First-principles data

PBEsol predicts that the PtNiGeSi(0 1 0) surface (space group No. 11) (5.3 Å thick film) has an average nearest-neighbour interatomic distance of 2.310 angstrom, a slab thickness between the outermost nuclei of 3.574 angstrom and a min. internuclear distance of 2.240 angstrom.

r2SCAN+D3(BJ) gives InGaSe₂ (space group No. 156) a m_e* of 0.11 m_e.

PBE gives an isolated sheet of Fe₂SeS (remark: doubtful: the cell and its end members may not have kept one structure) a mixing energy relative to isostructural FeS and FeSe sheets of -4.661 meV atom⁻¹.

PBEsol gives the cubic dititanium carbide(0 0 1) surface (4.3 Å thick film) an average nearest-neighbour interatomic distance of 2.077 angstrom, a slab thickness between the outermost nuclei of 2.302 angstrom and a min. internuclear distance of 2.068 angstrom.

PBEsol predicts that Rh₂CdSn (space group No. 225) has an average volume per atom of 16.1 Å^3/atom.

LDA gives the point defect Sn_{Si} (10-fold site) in CoNiSi₄ (space group No. 166) (6.25% Sn-doped) a DOS within ~0.4 eV of E_F of 0.203 states/eV per atom.

vdW-DF-cx predicts that the (110) surface of zinc-blende CdS (space group F-43m) (16.8 Å film) has a valence band maximum below the vacuum level of 6.05 eV. In the lab, CdS (phase not stated) shows an ionisation energy of 6.7 eV (single crystal, (110) face, 1x1 surface).

LDA predicts that a neutral Zr-on-Zn antisite in ZrNi4Zn (space group F-43m) (24-atom cell) has a DOS within ~0.4 eV of E_F of 0.711 states/eV per atom.

HSE06 gives the Cd₅SeTe₄(112̄0) surface (space group No. 160) (9.2 Å thick film) a computed E_g of 2.09 eV. When bulk Cd5SeTe4 (alloy, F-43m) is measured, the band gap is 1.43 eV (photoluminescence).

PET-OMAD-S (machine-learned potential) predicts that NaLiAg6I8 (space group F-43m) has a G_VRH of 4.23 GPa, a Young's modulus (Voigt–Reuss–Hill average) of 12.01 GPa, a maximum zone-centre vibrational frequency of the computational cell of 246.8 cm-1 and a mixing energy relative to LiAg₃I₄ and NaAg₃I₄ in the P4̄3m structure of 3.397 meV atom⁻¹.

LDA predicts that the NbWMo(0 1 0) surface (space group No. 42) (4.5 Å thick film) has a DOS within ~0.2 eV of E_F of 1.039 states/eV per atom.

HSE06 predicts that cubic silicon nitride has a computed max. energy gap near E_F of 4.678 eV and a computed highest occupied to lowest unoccupied eigenvalue gap of 4.678 eV. Measurements on Si3N4 (Fd-3m) find a band gap of 4.8 eV (c (cubic)).

rSCAN gives the Hf₄AgIn(1 0 0) surface (space group No. 12) (5.8 Å thick film) a DOS within ~0.2 eV of E_F of 2.309 states/eV per atom.

PBE gives the (11-20) surface of MoP (space group P-6m2) (6.5 Å film) a DOS within ~0.2 eV of E_F of 0.789 states/eV per atom.

LDA gives the ferroelectric orthorhombic hafnium oxide(1 0 0) surface (7.8 Å thick film) (remark: doubtful: a label or description may not fit the structure that was computed) an electron affinity (EA) of 3.49 eV. Measurements on HfO2 (phase not stated) find an electron affinity of 2.5 eV.

BLYP predicts that the BaAl₂P₂(112̄0) surface (space group No. 194) (7.9 Å thick film) has an electron affinity (EA) of 1.92 eV.

r2SCAN predicts that MgIn (space group No. 38) has an average volume per atom of 23.6 Å^3/atom. When MgIn (P4/mmm) is measured, the volume is 23.03 Å³/atom (diffraction).

rev-vdW-DF2 predicts that the point defect Sn_{Ga} in In₃GaP₂As₂ (space group No. 115) (1 in every 4 substituted) (remark: doubtful: it includes the strain energy of another functional's geometry) has a substitutional energy of 0.91 eV.

PBEsol gives the MnCoPdNi(1 1 0) surface (space group No. 25) (8.5 Å thick film) an average nearest-neighbour interatomic distance of 2.440 angstrom, a slab thickness between the outermost nuclei of 6.633 angstrom and a min. internuclear distance of 2.384 angstrom.

r2SCAN predicts that a neutral In-on-Ga antisite (site 2 of 4) in InGa4As5 (space group Cm) (30-atom cell, from the pure elements) (remark: doubtful: it includes the strain energy of another functional's geometry) has a formation energy of -0.01 eV.

PBEsol+D3(BJ) gives an isolated sheet of InGaSTe (remark: doubtful) a vacuum work function of 4.52 eV.

SevenNet-0+D3(BJ) (machine-learned potential) gives GeSiO₄ (space group No. 113) an average volume per atom of 8.7 Å^3/atom.

rSCAN gives the PdAu(112̄0) surface (space group No. 166) (9.8 Å thick film) (remark: doubtful: it includes the strain energy of another functional's geometry) a surface energy of 1.40 J m⁻².

mBJ gives the point defect Cd_{Li} in CsLi₂Cl₃ (space group No. 63) (1 in every 8 substituted) a net spin magnetization integrated over the cell of 1 Bohr magnetons and a largest on-site spin moment of 0.310 Bohr magnetons.